DFT results

Nd$_2$Ti$_2$O$_7$ (P2$_1$, no. 4) / r2SCAN meta-GGA / shear modulus 78.5 GPa / Young's modulus (Y) 202 GPa / Poisson's coefficient ν 0.29 / volumetric mass density 6.04 g/cc / inverse volume compressibility 154 GPa / universal elastic anisotropy (A$_U$) 0.55 [measured: Nd2Ti2O7 (P21/m): density 5850 kg/m³]
C13H9FO3 (P-1) / r2SCAN+rVV10 / shortest H–O distance 1.02 Å / shortest C–H distance 1.08 Å / shortest C–O distance 1.24 Å / shortest C–F distance 1.36 Å / C–C nearest-neighbor distance 1.38 Å
Ca2Ga3 (Fdd2) / r2SCAN meta-GGA / occupation n_4s per Ga atom 1.3 / centre of gravity of the occupied Ga 4s states with respect to the Fermi energy -5.95 eV / occupation n_4p per Ga atom 2.6 / centre of gravity of the occupied Ga 4p states with respect to the Fermi energy -2.32 eV
C$_{34}$H$_{32}$N$_2$O$_4$ (P-1, no. 2) / r2SCAN+rVV10 / ΔE(VB1–VB2) 0.21 eV
MnPtO$_4$ (I4$_1$md, no. 109) / r2SCAN+U / calculated band-gap energy 0.13 eV
NaScVBr6 (P-31c) / r2SCAN+U+rVV10 / net magnetization 0.14 T
Sr3Te2Se (P-3m1) / HSE06 hybrid DFT / calculated direct band gap 3.21 eV / calculated electronic band gap E$_g$ with SOC included 2.19 eV / calculated smallest same-k valence-to-conduction gap with SOC 3.04 eV
LaSc$_2$Ge$_4$ (Immm, no. 71) / r2SCAN meta-GGA / ε″ (interband, 3 eV) 17 / ε″ (interband, 5 eV) 10
SrB$_2$Se$_6$ (Cmce, no. 64) / r2SCAN+rVV10 shifted to the HSE06 gap / calculated onset–gap separation (E$_{onset}$ − E$_{gap}$) 0.52 eV / direct absorption edge (α = 10 μm⁻¹) 3.15 eV / linear absorption coefficient (direct transitions, 589 nm) 0.00 per μm / maximum theoretical PV efficiency for a 0.5-micrometer-thick absorber (direct absorption only) 6.5 %
Sr$_3$Zn$_4$Ge$_4$ (Immm, no. 71) / r2SCAN meta-GGA / mean Bader charge on strontium atoms 1.33 e / mean Bader charge on zinc atoms 0.05 e / mean Bader charge on germanium atoms -1.04 e
Co2SbAs (Pmmn) / r2SCAN meta-GGA / C$_{44}$ 95.7 GPa / C$_{55}$ 46.8 GPa / C$_{66}$ 97.0 GPa
Tl$_5$AcS$_4$ (C2/m, no. 12) / r2SCAN+rVV10 / effective electron mass in the b direction 0.26 m₀ / electron effective mass m$_e$* at 25° from the (001) normal 0.28 m₀ / m$_e$* at 6° from [10−1] 0.77 m₀
Cs3Tl3GeBr8 (R-3m) / r2SCAN+rVV10 / cell volume per atom 42.0 Å³ per atom
perovskite YTiO$_3$ / r2SCAN+U shifted to the HSE06 gap / calculated onset–gap separation (E$_{onset}$ − E$_{gap}$) 0.22 eV / direct absorption edge (α = 10 μm⁻¹) 2.54 eV / linear absorption coefficient (direct transitions, 589 nm) 0.00 per μm / maximum theoretical PV efficiency for a 0.5-micrometer-thick absorber (direct absorption only) 13.0 %
ScVPt$_6$ (P4/mmm, no. 123) / r2SCAN meta-GGA / C$_{11}$ 343 GPa / C$_{12}$ 184 GPa / C$_{13}$ 183 GPa / C$_{33}$ 343 GPa / C$_{44}$ 127 GPa / C$_{66}$ 131 GPa
InSnSe$_2$ (I4mm, no. 107) / r2SCAN+rVV10 / reflectance at 450 nm 57 % / reflectance at 550 nm 44 % / reflectance at 633 nm 43 % / reflectance at 650 nm 47 %
Li5RuO6 (C2/m) / HSE06 hybrid DFT / calculated direct band gap 1.05 eV
Cu$_3$AlS$_4$ (I-42m, no. 121) / r2SCAN meta-GGA / K$_0$ 89 GPa
BaZnOS (Cmcm) / GW (G₀W₀@r2SCAN) / calculated direct band gap 4.19 eV / quasi-particle pole strength at the valence band top 0.78 / QP renormalization factor Z$_{CBM}$ 0.83 / calculated electronic band gap E$_g$ with SOC included 3.98 eV / calculated smallest same-k valence-to-conduction gap with SOC 4.19 eV [measured: band gap 3.9 eV (powder, diffuse reflectance)]
YCuSc4S8 (R3m) / HSE06 hybrid DFT / calculated direct band gap 2.12 eV / calculated electronic band gap E$_g$ with SOC included 2.09 eV
LaBi$_2$Cu$_2$O$_4$Te$_2$ (I4/mmm, no. 139) / r2SCAN+rVV10 / principal component of the electric field gradient at the oxygen site 7.81 ×10²¹ V/m² / oxygen electric field gradient (EFG) asymmetry parameter 0.83 / magnitude of C$_Q$(O) 4.84 MHz / highest NQR transition frequency for O 1.31 MHz / principal component of the electric field gradient at the tellurium site -9.61 ×10²¹ V/m² / tellurium electric field gradient (EFG) asymmetry parameter 0.00
ordered Zr$_{0.25}$Ti$_{0.75}$Sb (R3, no. 146) / r2SCAN meta-GGA / K$_0$ 109 GPa
LaCo$_2$Zn (R-3m, no. 166) / r2SCAN meta-GGA / net magnetic moment μ 0.00 μB per atom
NdBr$_2$Cl (Cmcm, no. 63) / r2SCAN+rVV10 shifted to the HSE06 gap / refractive index n along [100] at λ = 589 nm 2.09 / b-axis refractive index at 589 nm 1.98 / refractive index at 589 nm for light polarized along c 2.09
Sc$_2$FeAlC (P4/mmm, no. 123) / r2SCAN meta-GGA / cell volume per atom 15.5 Å³ per atom
CsInBr3 (P-1) / r2SCAN+rVV10 / magnitude of C$_Q$(In) 263 MHz / highest NQR transition frequency for In 42.7 MHz
La$_4$Pd$_2$Ag$_5$ (P2/m, no. 10) / r2SCAN meta-GGA / cell volume per atom 25.0 Å³ per atom
Ca$_4$N$_2$Te (Cmcm, no. 63) / r2SCAN meta-GGA / mean Bader charge on calcium atoms 1.40 e / mean Bader charge on nitrogen atoms -2.04 e / mean Bader charge on tellurium atoms -1.52 e
Na3TmY2S6 (C2/m) / r2SCAN meta-GGA (remark: 4f levels left out) / formation energy relative to the convex hull 0.0 meV/atom / volumetric mass density 3.76 g/cc
CsGa$_2$H$_3$P$_2$O$_{10}$ (P2$_1$/c, no. 14) / r2SCAN shifted to the HSE06 gap / static refractive index n(0) 1.61 / high-frequency dielectric constant ε$_∞$ 2.59 / refractive index at a wavelength of 589 nm 1.62 / zero-frequency electronic birefringence Δn(0) 0.026 / Δn(589 nm) 0.027 / V$_d$ 77
Ba8Pt3P (R-3m) / r2SCAN+rVV10 / shear modulus 6.0 GPa / Young's modulus (Y) 15.9 GPa / Poisson's coefficient ν 0.33 / volumetric mass density 5.18 g/cc / inverse volume compressibility 14.9 GPa / universal elastic anisotropy (A$_U$) 1.9
KGeTaS$_5$ (P-1, no. 2) / r2SCAN meta-GGA / bulk/shear modulus ratio 1.72 / longitudinal sound velocity 3.05 km/s / shear wave velocity 1.74 km/s / average speed of sound 1.94 km/s / Debye temperature 196 K / κ$_{min}$ 0.42 W/mK